Calculated properties

Q: What does r2SCAN+rVV10 give for K2La2SnS6 (C2/m)?
A: The mean atomic volume is 29.3 Å^3/atom.

Q: What does r2SCAN give for La3Zn4Si2 (C2/m)?
A: The mean atomic volume is 22.9 Å^3/atom.

Task: estimate the r2SCAN result for Al3 Ga1 Rh2 Sc2 (#8).
Answer: mean atomic volume 16.9 Å^3/atom

Task: estimate the r2SCAN+rVV10 result for Au1 In1 Te2 (#115).
Answer: mean atomic volume 32.8 Å^3/atom

Q: What does r2SCAN+rVV10 give for Br1 Te2 U1 (#12)?
A: The mean atomic volume is 32.6 Å^3/atom.

Q: What does r2SCAN give for Ba1 Sr1 Zn2 (#26)?
A: The mean atomic volume is 33.4 Å^3/atom.

Q: What does r2SCAN+rVV10 give for K4Ce3InSe8 (R-3m)?
A: The mean atomic volume is 30.1 Å^3/atom.

Q: What does r2SCAN+rVV10 give for Hg2 Pb1 Rb2 Te4 (#12)?
A: The mean atomic volume is 36.1 Å^3/atom.

Task: estimate the r2SCAN result for Ba2 Bi1 Nb1 O6 (#12).
Answer: mean atomic volume 15.8 Å^3/atom

Task: estimate the r2SCAN+rVV10 result for Cl3 N2 Rb4 (#15).
Answer: mean atomic volume 31.2 Å^3/atom

Q: What does r2SCAN+rVV10 give for O13 Re2 S2 (#32)?
A: The mean atomic volume is 13.9 Å^3/atom.
Measurements on it find a volume of 14.13 Å³/atom (153 K, diffraction).

Q: What does r2SCAN give for Au3 Ba5 (#12)?
A: The mean atomic volume is 39.2 Å^3/atom.

Task: estimate the r2SCAN result for Cu1 Ga1 Ge2 Sr1 (#119).
Answer: mean atomic volume 19.8 Å^3/atom

Q: What does r2SCAN give for Cr3 V4 (#8)?
A: The mean atomic volume is 12.7 Å^3/atom.

Task: estimate the r2SCAN+rVV10 result for Br6 Ca1 Na1 Pu1 (#163).
Answer: mean atomic volume 32.7 Å^3/atom

Task: estimate the r2SCAN result for VW5Cr4 (P4/mmm).
Answer: mean atomic volume 13.8 Å^3/atom

Task: estimate the r2SCAN result for La3Zn3Ge (Imm2).
Answer: mean atomic volume 26.0 Å^3/atom

Q: What does r2SCAN+rVV10 give for C14H9IN4O2 (#4)?
A: The mean atomic volume is 10.9 Å^3/atom.

Q: What does r2SCAN give for Au4 Ta1 Ti1 (#123)?
A: The mean atomic volume is 17.3 Å^3/atom.

Q: What does r2SCAN give for B6 Mo1 Ti2 (#191)?
A: The mean atomic volume is 8.5 Å^3/atom.

Task: estimate the r2SCAN result for Cs1 Nd1 O12 P4 (#14).
Answer: mean atomic volume 14.3 Å^3/atom
In experiments on Cs1 Nd1 O12 P4 (P21/c), the volume is 14.13 Å³/atom (diffraction).

Q: What does r2SCAN give for F3 Rb1 (#19)?
A: The mean atomic volume is 18.1 Å^3/atom.

Q: What does r2SCAN give for C1 Co2 Mg1 Ru1 (#123)?
A: The mean atomic volume is 11.7 Å^3/atom.

Q: What does r2SCAN give for Ca1 F2 Sr1 (#166)?
A: The mean atomic volume is 23.0 Å^3/atom.

Task: estimate the r2SCAN result for As1 P3 S2 Y6 (#12).
Answer: mean atomic volume 22.6 Å^3/atom

Task: estimate the r2SCAN result for Mn1 Pd12 Zr3 (#123).
Answer: mean atomic volume 15.7 Å^3/atom

Task: estimate the r2SCAN+rVV10 result for Al1 K6 Sb3 (#11).
Answer: mean atomic volume 36.0 Å^3/atom

Task: estimate the r2SCAN result for Sr2Ir3PtSb4 (P-4m2).
Answer: mean atomic volume 22.5 Å^3/atom

Task: estimate the r2SCAN result for Ca7 Ge3 H3 Li1 (#62).
Answer: mean atomic volume 21.0 Å^3/atom

Q: What does r2SCAN+rVV10 give for NbMoTe4 (Pm)?
A: The mean atomic volume is 26.2 Å^3/atom.

Q: What does r2SCAN give for FePtAu2 (P4mm)?
A: The mean atomic volume is 15.8 Å^3/atom.

Q: What does r2SCAN+U give for Ac1 F6 Li1 Ni1 (#149)?
A: The mean atomic volume is 13.8 Å^3/atom.